DFT results

compound  space group  case  functional  remark  result  experimental value
SnCdO2  P4mm  on the lattice of SnZnO2  r2SCAN  -  theoretical smallest direct gap 1.294 eV  -
cubic PbTiO3  Pm-3m  -  PBE  -  volume 13 Å³ per atom  PbTiO3 (P4mm): volume = 12.63 Å³/atom (diffraction)
O5 Ta2  Pmmn  fixed V2O5 cell  r2SCAN  -  hole mass (harmonic mean over directions) 1.833 m_e  -
O3 Sr1 Ti1  Pm-3m  fixed SrHfO3 cell  PBEsol  doubtful  hole mass (harmonic mean over directions) 1.266 m_e  -
CsCl-type RuSi  Pm-3m  -  PBEsol  -  volume 12 Å³ per atom  -
wurtzite GaP  P63mc  +1.5% uniaxial strain along [1-100]  HSE06@PBE  -  theoretical band gap 2.0 eV  GaP (P63mc): band gap = 2.19 eV (nanostructure, film, 10 K, photoluminescence excitation)
O2 W1  -  two-dimensional (2D) nanosheet  rev-vdW-DF2  -  ionization potential 6.9 eV  -
HfSnSi2O8  P2  -1% biaxial strain in the (010) plane  PBE  -  longest distance from Si to its first shell of neighbours 1.886 Å; strain normal to the (010) plane 0.965 %  -
Ta3 W2  Fmmm  -2% uniaxial strain parallel to [100]  r²SCAN+D3(BJ)  -  density of states within about 0.2 eV of the Fermi level 0.828 states/eV per atom  -
Al1 Co1 Mn1 Nb1  F-43m  -  PBE  without LO-TO splitting  highest zone-center phonon frequency 324 cm⁻¹  -
Bi2 Cr1 S2 Te2  -  two-dimensional (2D) nanosheet  PW91  -  density of states within about 0.2 eV of the Fermi level 0.566 states/eV per atom; spin polarisation near the Fermi level 100 %; largest spin moment on one atom 3.977 μB  -
Hf1 O9 Pb3 Ti1 Zr1  P3m1  ε_biax = +2% in the (0001) plane  PBE  -  hole mass (harmonic mean over directions) 0.737 m_e  -